Simulation summary

| compound | symmetry | case | lab value | theory | remark | result |
|---|---|---|---|---|---|---|
| YScAl2N4 | C2, no. 5 | Mg on the Sc site (site 1 of 2), 1 out of 4 | - | DFT-PBEsol | - | lattice parameter along the a axis 6.244 Å; b lattice parameter 12.58 Å; c-axis length 5.330 Å; average nearest-neighbor distance at the 6-coordinate dopant site 2.213 Å; lattice volume change on a per-atom basis -0.773 % |
| ScInAlGaO6 | R3 | - | - | MACE-MPA-0 (machine-learned potential) | - | c44 77.10 GPa; highest phonon frequency at q = 0 for the cell used in the calculation 647.5 1/cm; ν (Hill average) 0.308; aggregate compressional wave velocity VP 7.353 km/s; S-wave velocity of the polycrystalline material 3.875 km/s; Debye temperature from elastic constants 581.7 K |
| ZnTlGaO4 | R3m, no. 160 | neutral O monovacancy (next to 1 Ga), 28-atom supercell, referenced to the pure elements | - | DFT-PBE | - | E_form 2.38 eV |
| BaPbSr2Sn4O12 | I4/mmm, no. 139 | - | - | HSE06@PBE | - | calculated band gap Eg 3.00 eV |
| rock-salt CsCl | - | - | CsCl (Pm-3m): band gap = 8.3 eV | DFT-PBE | - | calculated band gap Eg 4.86 eV |
| YLuB4C4 | P4/m, no. 83 | neutral native C interstitial, calculated in a cell of 40 atoms | - | DFT-r2SCAN | - | N(E) within ~0.4 eV of EF 0.147 states/eV per atom |
| SnSSe | Imma, no. 74 | - | - | DFT (LDA) | doubtful: it includes the strain energy of another functional's geometry | formation energy per atom -0.40 eV per atom |
| CdHgSTe (11-20) | P3m1, no. 156 | thickness t = 4.4 Å | - | DFT-HSE06 | - | electron affinity (EA) 3.41 eV |
| K3Na3B2S6 | P-1, no. 2 | neutral S monovacancy (site 2 of 3), calculated in a cell of 28 atoms | - | DFT-HSE06 | doubtful | calculated largest eigenvalue gap in the neighborhood of the Fermi level 1.780 eV |
| Ti2SiGe (010) | C2/m, no. 12 | thickness t = 7.3 Å | - | DFT-PBEsol | - | surface formation energy 1.81 J/m2 |
| CuPt-ordered In2AsSb | R3m | Sn substituting for In (next to 3 As and 1 Sb), 1 in 14 | - | DFT-PBEsol | - | N(E) within ~0.4 eV of EF 0.117 states/eV per atom |
| BaS2 (001) | Cmcm, no. 63 | thickness t = 12.0 Å | - | DFT-PBEsol | - | surface formation energy 0.37 J/m2 |
| Ga3AlAs2P2 | P1, no. 1 | Pb on the Ga site (site 3 of 3), 1 out of 12 | - | DFT (LDA) | doubtful: the moment doesn't fit the electron count, so bands are partly filled on this k-mesh | net μ_spin per cell 0.543 μB; highest spin moment of any atom 0.108 μB |
| Hf2ZrS4Te2 | C2/m, no. 12 | two-dimensional crystal, 1 layer thick | - | optB88-vdW | - | conduction-band effective mass 0.44 m0 |
| In4N2PAs | I-42m | neutral P-on-As antisite, 32-atom cell, from the pure elements | - | DFT (LDA) | doubtful: it includes the strain energy of another functional's geometry | E_form -0.16 eV |
| As4S4TeSe | Imm2 | - | - | rev-vdW-DF2 | - | conduction-band effective mass 0.61 m0 |
| NiPS3 | C2/m, no. 12 | - | ordered moment = 1.05 μB (monoclinic layered honeycomb, for Ni, quoted from earlier experiment) | r²SCAN+rVV10 | not the ground state | highest spin moment of any atom 1.364 μB |
| HfZrTi2Si8 | Cm, no. 8 | vanadium on the Ti site, 1 out of 4 | - | r²SCAN+SOC | - | N(E) within ~0.4 eV of EF 0.319 states/eV per atom |
| InAlN2 (11-20) | R3m, no. 160 | thickness t = 8.3 Å | Al0.5In0.5N (alloy, wurtzite, P63mc): optical gap = 2.56 eV (film, sputtered on sapphire, degenerate n-type 10^20-10^21 cm-3, Burstein-Moss shifted) | HSE06@PBE | - | calculated band gap Eg 1.83 eV |
| MgTaNbO6 | P42nm, no. 102 | neutral O monovacancy (site 2 of 3), 36-atom supercell, referenced to the pure elements | - | PW91 | doubtful: it includes the strain energy of another functional's geometry | E_form 6.23 eV |
| HfZrN2 | P-6m2 | (11-20) surface, 6.3 Å film | - | DFT-PBE | - | E_vac − EF 3.77 eV |
| LaCu2Si2 | I4/mmm, no. 139 | Pd on the Cu site, x_Pd = 25% | - | SCAN | doubtful: the k-mesh, or the interpolation on it, may be too coarse | N(E) within ~0.4 eV of EF 0.331 states/eV per atom |
| ZrTi2 | P6/mmm | neutral Ti vacancy, 36-atom cell | - | DFT-PBE | - | N(E) within ~0.4 eV of EF 1.189 states/eV per atom |
| In2AlN3 (010) | Imm2, no. 44 | thickness t = 10.2 Å | - | revTPSS | - | electron affinity (EA) 4.34 eV |